Simulation summary

[CHGNet 0.3.0 (machine-learned potential)] monoclinic beryllium magnesium zinc oxide Be2MgZn2O5 (#8), +3% biaxial strain in the (001) plane: volume = 10 Å³ per atom
[PET-OMat-S (machine-learned potential)] BaPbHf2O6 (P4/mmm), at 5 GPa: volume = 14 Å³ per atom
[r2SCAN+D3(BJ)] monoclinic tantalum platinum telluride TaPt2Te6 (#12), at 1.5 GPa: volume = 26 Å³ per atom
[MEAM (force field)] monoclinic intermetallic MnFe2Ni3 (#10): volume = 12 Å³ per atom
[GGA-PBE] pyrite-type CdS2 (Pa-3): volume = 22 Å³ per atom
[PBE+D3(BJ)] InSb3SeTe5 (Cm): volume = 30 Å³ per atom
[rev-vdW-DF2] trigonal GePbCSn (#156), at 4 GPa: volume = 22 Å³ per atom
[GGA-PBEsol] Au2Ag3In5Sn2 (Cm): volume = 22 Å³ per atom
[GGA-PBE] Ti3Se2O4 (C2): volume = 25 Å³ per atom
[GGA-PBE] cubic In (#225): volume = 28 Å³ per atom; vs experiment: In (I4/mmm): volume 26.02 Å³/atom (diffraction)
[GGA-PBEsol] 3C-SiC (F-43m), +1% biaxial strain in the (001) plane: volume = 10 Å³ per atom; vs experiment: unstrained SiC (F-43m): volume 10.35 Å³/atom (diffraction)
[SevenNet-0 (machine-learned potential)] orthorhombic GeZr2O6 (#21): volume = 23 Å³ per atom
[PET-MAD-S 1.6 (machine-learned potential)] Be3La2P4 (P-6m2): volume = 22 Å³ per atom
[GGA-PBEsol] orthorhombic ordered GaP0.75As0.25 (#38), +2.25% uniaxial strain along [100]: volume = 21 Å³ per atom
[rev-vdW-DF2] rhombohedral PbGePAs (#160): volume = 30 Å³ per atom
[PBE+D3(BJ)] hexagonal titanium molybdenum selenide TiMoSe4 (#187), +1% uniaxial strain along [0001]: volume = 20 Å³ per atom
[GGA-PBE] ScFe6Ga6 (Immm): volume = 14 Å³ per atom; vs experiment: volume 13.99 Å³/atom (diffraction)
[GGA-PBEsol] trigonal Mg3PSb (#156), at 2 GPa: volume = 22 Å³ per atom
[MACE-MPA-0 (machine-learned potential)] NbW3CrN5 (P3m1): volume = 10 Å³ per atom
[SevenNet-0 (machine-learned potential)] rhombohedral ruthenium cobalt palladium silicide Ru2CoPdSi8 (#166): volume = 15 Å³ per atom
[PET-OMat-S (machine-learned potential)] cubic zinc phosphide Zn3P2 (#224), at 4 GPa: volume = 18 Å³ per atom; vs experiment: Zn3P2 (P42/nmc) at ambient pressure: volume 18.59 Å³/atom (diffraction)
[PET-OMat-S (machine-learned potential)] monoclinic ordered Mo0.375W0.625N (#8): volume = 10 Å³ per atom
[MACE-MPA-0 (machine-learned potential)] trigonal NbHf2C2N (#156): volume = 12 Å³ per atom
[GGA-PBEsol] Mg2HfGeO6 (R3), at 4 GPa: volume = 10 Å³ per atom
[GGA-PBEsol] cubic intermetallic LiAg7 (#225): volume = 16 Å³ per atom
[PBE+U] rhombohedral calcium nickel platinum oxide Ca7NiPt2O12 (#155): volume = 13 Å³ per atom
[PBE+D3(BJ)] SnMgO2 (P4/nmm): volume = 14 Å³ per atom
[MACE-MPA-0 (machine-learned potential)] monoclinic hafnium tantalum niobium carbide Hf2TaNbC4 (#12), -1.5% biaxial strain in the (001) plane: volume = 12 Å³ per atom
[GGA-PBEsol] tetragonal zirconium tantalum carbide ZrTa7C8 (#139), +1.2% biaxial strain in the (001) plane: volume = 11 Å³ per atom
[DFT-LDA] tetragonal calcium aluminum tantalum oxide Ca2AlTaO6 (#87), -1% uniaxial strain along [100]: volume = 11 Å³ per atom
[GGA-PBE] monoclinic cobalt bismuth telluride CoBiTe (#10): volume = 23 Å³ per atom
[GGA-PBEsol] titanium nitride TiN: volume = 9 Å³ per atom; vs experiment: volume 9.51 Å³/atom (diffraction)